DFT results

NaInSe2 (space group R-3m) / PET-OMat-S+D3(BJ) (machine-learned potential) / cell volume per atom 23.6 Å3/atom [expt.: volume = 23.79 Å³/atom (diffraction)]
tetragonal zirconium dioxide, at p = 7.5 GPa / PBEsol (remark: doubtful) / directionally averaged hole effective mass (harmonic mean) 1.104 mₑ
K2AuInI6 (space group P4/mmm) / WC (remark: doubtful) / density of states within about 0.2 eV of the Fermi energy 0.114 states/eV per atom
K3HI2 (space group P4/mmm) / PBE+D3(BJ) / cell volume per atom 41.6 Å3/atom
bcc cobalt / PBEsol / magnetization M 1.73 μB per atom [expt.: saturation moment per atom = 1.41 μB (bcc)]
CuP2 (copper diphosphide) (space group P2_1/c), (010) biaxial strain, ε = -0.5% / LDA / theoretical minimum direct band gap 0.798 eV
ordered PbTi0.5Hf0.5O3 (space group Pmm2) / r2SCAN0 / theoretical minimum direct band gap 4.644 eV
LaBiGa2O6 (space group P4/mmm) / SevenNet-0 (machine-learned potential) / heat of formation -1.99 eV atom⁻¹
GeSiCSn (space group Pmn21), +2% uniaxial strain along [001] / PBEsol / strain energy per atom 2.641 meV per atom / applied uniaxial stress (σ > 0 for tension) 2.418 GPa
InB5As6 (space group Amm2) / r2SCAN / theoretical bandgap energy 0.00 eV
Ga3InN4 (space group P3m1) / PET-MAD-S 1.6+D3(BJ) (machine-learned potential) / cell volume per atom 12.3 Å3/atom
Sn2VTe3S2Se (space group P3m1) / LDA (remark: doubtful: it includes the strain energy of another functional's geometry) / heat of formation -0.28 eV atom⁻¹
ThCr2Si2-type SrPd2Sb2 / r2SCAN / cell volume per atom 23.8 Å3/atom
AlNbAs2I2 (space group P2/m) / r2SCAN+D3(BJ) / density of states within about 0.2 eV of the Fermi energy 0.537 states/eV per atom
ordered TaAs0.5P0.5 (space group Imm2), (001) biaxial strain, ε = -2% / r2SCAN / density of states within about 0.2 eV of the Fermi energy 0.118 states/eV per atom / strain energy per atom 16.14 meV per atom / average of the two in-plane principal stresses (tension taken as positive) -7.883 GPa
ScNbMo2 (space group P2/m) / r2SCAN / density of states within about 0.2 eV of the Fermi energy 0.911 states/eV per atom / ⟨v_F⟩ 4.206 10⁵ m/s
HfAlC2 (space group R-3m) / r2SCAN / density of states within about 0.2 eV of the Fermi energy 0.512 states/eV per atom / ⟨v_F⟩ 4.697 10⁵ m/s
CuCsClI (space group P4/mmm) / PET-OMAD-S (machine-learned potential) / lowest zone-center optical phonon frequency (negative if imaginary) -132.0 1/cm
Ga3P2As (space group P-4m2), +2.25% uniaxial strain parallel to [100] / GFN1-xTB (tight binding) / strain energy per atom 3.246 meV per atom / applied uniaxial stress (σ > 0 for tension) 1.988 GPa
ZrTiN2O (space group Cm), -0.8% uniaxial strain parallel to [100] / PBEsol / cell parameter a 13.01 Å / lattice parameter b 3.189 Å / c-axis length 8.001 Å / calculated density 5.624 g/cm^3 / average nearest-neighbor distance ⟨d_NN⟩ 2.029 Å / shortest Zr nearest-neighbour distance 2.095 Å
PbGe11 (space group P3m1) / GFN1-xTB (tight binding) / density of states within about 0.4 eV of the Fermi energy 0.126 states/eV per atom
M'-yttrium tantalate (space group P2/c), +3% biaxial strain parallel to (100), zero out-of-plane strain / PBEsol / directionally averaged hole effective mass (harmonic mean) 2.086 mₑ / strain energy per atom 20.43 meV per atom / average of the two in-plane principal stresses (tension taken as positive) 8.531 GPa
Al3BiAsSb (space group P3m1) / B3PW91 / theoretical minimum direct band gap 0.882 eV
MnFeCo3Ni3 (space group P4mm) / PBE / heat of formation -0.03 eV atom⁻¹